| crystal | symmetry | case | functional | remark | result | measured |
|---|---|---|---|---|---|---|
| Ag2Au3Sn | C2/m | +2.4% biaxial (001) strain at constant perpendicular cell length | GGA-PBEsol | doubtful | total energy per atom referenced to zero strain 17.32 meV/atom | - |
| O6PbSn2Sr | I-42m | - | GGA-PBE | without LO-TO splitting | highest phonon wavenumber at q = 0 (without LO–TO splitting) 697 cm^-1 | - |
| ordered AlTe0.5S0.5 | Fmmm | under 1 GPa pressure | r²SCAN | - | first-shell S bond distance (max.) 2.249 angstrom; volume change -3.652 % | - |
| hcp rubidium | - | - | GGA-PBE | - | bulk modulus K 3 GPa | Rb (Im-3m): bulk modulus = 2.66 GPa (298 K, isothermal) |
| antifluorite lithium telluride | - | - | r²SCAN | - | density 3.422 g/cm3; average nearest-neighbor distance 2.814 angstrom; lattice constant a 6.500 angstrom; average of the 4 shortest interatomic distances from the Li site 2.814 angstrom | density = 3.39 g/cm³ (fluorite, X-ray), a = 6.504 Å (antifluorite) |
| Br4CsI2NaPd | I-4m2 | under 6 GPa pressure | r²SCAN+D3(BJ)-ATM | - | volume per atom 28 Å3/atom | - |
| C2SiTi | P3m1 | under biaxial strain of +1.5% in the (0001) plane | PBE+D2 | - | volume per atom 12 Å3/atom | - |
| ordered Cd0.2Hg0.2Zn0.6Te | Cc | - | PET-OMAD-S (machine-learned potential) | - | bulk modulus K 45 GPa | - |
| AlGaNiRu | P4mm | under biaxial strain of -3% in the (001) plane | GGA-PBEsol | - | strain along the (001) plane normal 3.025 % | - |
| cubic perovskite barium ruthenate | Pm-3m | - | PET-OMat-S (machine-learned potential) | - | volume per atom 13 Å3/atom | BaRuO3 (R-3m): volume = 13.78 Å³/atom (diffraction) |
| Co5Cu | P-62m | ε_[1-100] = +3.6%, uniaxial | WC | - | magnetic moment 1.3 μB/atom | - |
| BiLi2NbO6 | R-3 | - | WC | - | theoretical smallest direct gap 1.561 eV | - |
| MgZnO2 | P3m1 | +1% biaxial strain in the (0001) plane, other dimensions held | GGA-PBE | - | CBM effective mass 0.25 m0 | - |
| PbSiO3 (lead metasilicate) | Pm-3m | +6.75% [001]/[110] shear strain | MACE-MPA-0 (machine-learned potential) | - | total energy per atom referenced to zero strain 26.05 meV/atom; shear stress τ 11.73 GPa | - |
| Si4TaTi3 | Pmmm | under biaxial strain of +1.5% in the (001) plane | PET-MAD-S 1.6 (machine-learned potential) | - | total energy per atom referenced to zero strain 4.199 meV/atom; ⟨σ∥⟩ (tension positive) 3.055 GPa | - |
| SeTeW | P6_3mc | - | PBE+D3(BJ) | - | volume per atom 22 Å3/atom | - |
| B2CrNb2 | P4/mbm | - | GGA-PBE | - | lattice constant a 5.960 angstrom; lattice parameter c 3.258 angstrom | a = 5.925, c = 3.24 Å (powder, experimental cell quoted from ICSD 613529) |
| Ge2O6Ti | C222 | under 2.5 GPa pressure | PET-OMat-S (machine-learned potential) | - | volume per atom 18 Å3/atom | - |
| Ca2LaO6Ru | R-3 | at the lattice parameters of Ba2LaRuO6 | GGA-PBEsol | - | GH 48.94 GPa; VRH-averaged elastic modulus E 119.4 GPa; C11 142.8 GPa; C12 47.40 GPa; C13 27.18 GPa; C33 150.6 GPa | - |
| Ir4GeSi3 | Pm | - | GGA-PBEsol | - | formation enthalpy -0.6 eV atom⁻¹ | - |
| Sc2Ga2AlN5 | I4mm | on the lattice of Sc2In2AlN5 | GGA-PBE | - | average nearest-neighbor distance 2.134 angstrom; average of the 6 shortest interatomic distances from the Ga site 2.239 angstrom | - |
| GaMgN4ScSn | Pm | under biaxial strain of +1.2% in the (100) plane | GGA-PBE | - | volume per atom 14 Å3/atom | - |
| Pb6SeTe5 | C2/m | under biaxial strain of +1.2% in the (100) plane | GFN1-xTB (tight binding) | - | volume per atom 30 Å3/atom | - |
| ordered Hf0.5Zr0.5NbO4 | P-4m2 | under biaxial strain of +2% in the (001) plane | PET-MAD-S 1.6 (machine-learned potential) | - | volume per atom 11 Å3/atom | - |
| niobium iron antimonide half-Heusler | - | +6.75% [001]/[110] shear strain | PBEsol+U | without LO-TO splitting | highest phonon wavenumber at q = 0 (without LO–TO splitting) 283 cm^-1 | - |
| ordered Hf0.5Zr1.5CrN3 | P-3m1 | - | MACE-MPA-0 (machine-learned potential) | without LO-TO splitting | highest phonon wavenumber at q = 0 (without LO–TO splitting) 456 cm^-1 | - |
| CuSnP2 | I-42d | - | PET-OMat-S (machine-learned potential) | - | volume per atom 22 Å3/atom | - |
| Cd2Se3Zn | I-4m2 | - | Stillinger-Weber (force field) | - | volume per atom 26 Å3/atom | - |
| B2Ga3N5 | I-4m2 | +1.5% [001]/[110] shear strain | GGA-PBEsol | - | direction-averaged hole mass mh (harmonic mean) 0.515 m0; total energy per atom referenced to zero strain 1.168 meV/atom; shear stress τ 2.795 GPa | - |
| AlInNSb | R3m | - | GGA-PBE | - | volume per atom 22 Å3/atom | - |
| rhombohedral perovskite AlBiO3 | - | - | GGA-PBEsol | - | volume per atom 11 Å3/atom | - |
| C2ClSc3 | P-3m1 | - | SevenNet-0 (machine-learned potential) | - | bulk modulus K 116 GPa | - |